Calculated properties

| formula | space group | method | mean atomic volume [Å³ per atom] | lab value |
|---|---|---|---|---|
| Mg2PtZn | P4/mmm | TM | 16 | - |
| Rb2Na2Mg3ZnAs4 | Fmm2 | DFT-HSE06 | 27 | - |
| rhombohedral perovskite lanthanum aluminate | - | DFT-r2SCAN | 11 | volume 10.85 Å³/atom (diffraction) |
| LuTaP2 | P63/mmc | DFT-PBEsol | 17 | - |
| TaNiSi | P-62m | mBEEF | 13 | - |
| CaCoAgGe2 | F222 | DFT-PBEsol | 18 | - |
| zinc-blende Si0.5Ge0.5 | - | DFT-r2SCAN | 21 | - |
| Co3PtGeSi3 | R3 | PET-OMat-S (machine-learned potential) | 12 | - |
| Na2MoO2S2 | C2/c | DFT-r2SCAN | 21 | - |
| ZrSc2Pt3Pd3In3 | Imm2 | GAM | 18 | - |
| CuHg2AlSe4 | I-42m | PET-OMat-S (machine-learned potential) | 26 | - |
| Ag3Au | P63/mmc | DFT-r2SCAN | 17 | - |
| ZrSnSe2Te2 | P3m1 | rVV10 | 30 | - |
| SrPb2SnTe4 | P4/mmm | r2SCAN+rVV10 | 34 | - |
| LaSc2Br3At6 | Cm | rVV10 | 39 | - |
| La3CuAl3Si2 | P-62m | LAK | 23 | - |